Calculated properties

Within r2SCAN+rVV10, Zr3TiO8 (space group P21) is found to have a volume per atom of 11 Å3/atom.
RbGa5SnP6 (space group #156) was studied in HSE, where its volume per atom equals 23 Å3/atom.
Within r2SCAN+rVV10, As2TeO8 (space group Cc) is found to have a volume per atom of 12 Å3/atom.
GaGe2SbTe6 (space group #146) was studied in r2SCAN+rVV10, where its volume per atom equals 31 Å3/atom.
Ti3B2S2 (space group #187) was studied in r²SCAN, where its volume per atom equals 12 Å3/atom.
Pt2Ag5H4 (space group #65) was studied in r2SCAN+D4, where its volume per atom equals 13 Å3/atom.
Within r2SCAN+rVV10, Mg3H4O (space group R-3m) is found to have a volume per atom of 10 Å3/atom.
Within r²SCAN, Au3SbS3 (space group #161) is found to have a volume per atom of 23 Å3/atom.
Within r2SCAN+rVV10, CdTe4 (space group #152) is found to have a volume per atom of 32 Å3/atom.
TlIn4 (space group #87) was studied in r2SCAN+rVV10, where its volume per atom equals 26 Å3/atom.
Ag2AuGe5P6 (space group I-42m) was studied in r2SCAN+rVV10, where its volume per atom equals 19 Å3/atom.
Mg3CdZn4Si6As12S2 (space group #25) was studied in r2SCANh, where its volume per atom equals 22 Å3/atom.
Ti7SiO16 (space group #148) was studied in r2SCANh, where its volume per atom equals 9 Å3/atom.
Within HSE, BeWO4 (space group #216) is found to have a volume per atom of 20 Å3/atom.
Mg3Te2I2 (space group #31) was studied in r2SCAN+rVV10, where its volume per atom equals 36 Å3/atom.
Within r²SCAN, Fe2CoNi (space group F-43m) is found to have a volume per atom of 11 Å3/atom.
Within r²SCAN, Ca2Ga3Si3O12F (space group #11) is found to have a volume per atom of 11 Å3/atom.
Ca4RuSi (space group #129) was studied in r²SCAN, where its volume per atom equals 32 Å3/atom.
Pb4Zr3TiO12 (space group #161) was studied in r²SCAN, where its volume per atom equals 14 Å3/atom.
Measurements on CuTe (Pmmn) find a volume of 21.37 Å³/atom (diffraction). Within rev-vdW-DF2, vulcanite CuTe (space group Pmmn) is found to have a volume per atom of 23 Å3/atom.
Ag3Au3In (space group Cm) was studied in r²SCAN, where its volume per atom equals 18 Å3/atom.
Re2OsC (space group #194) was studied in GGA-PBEsol, where its volume per atom equals 12 Å3/atom.
Within r²SCAN, HfTiV4 (space group F-43m) is found to have a volume per atom of 16 Å3/atom.
Mg2ZrSnO6 (space group #146) was studied in r²SCAN, where its volume per atom equals 11 Å3/atom.
Hf7TiO16 (space group #2) was studied in HSE, where its volume per atom equals 11 Å3/atom.
Within r²SCAN, Sc4MgB4ON2 (space group #160) is found to have a volume per atom of 11 Å3/atom.
Within r²SCAN, BePt4S5 (space group #115) is found to have a volume per atom of 18 Å3/atom.
InAl2F7 (space group #26) was studied in r²SCAN, where its volume per atom equals 13 Å3/atom.
Within r²SCAN, YCuGa6 (space group #123) is found to have a volume per atom of 18 Å3/atom.
In experiments on CdTe (F-43m), the volume is 34.01 Å³/atom (diffraction). CdTe (space group #223) was studied in r2SCAN+rVV10, where its volume per atom equals 43 Å3/atom.
Within r2SCAN+rVV10, NaZnAsS4 (space group I-4) is found to have a volume per atom of 24 Å3/atom.
Zr2ZnSi2As2 (space group #115) was studied in GGA-PBEsol, where its volume per atom equals 18 Å3/atom.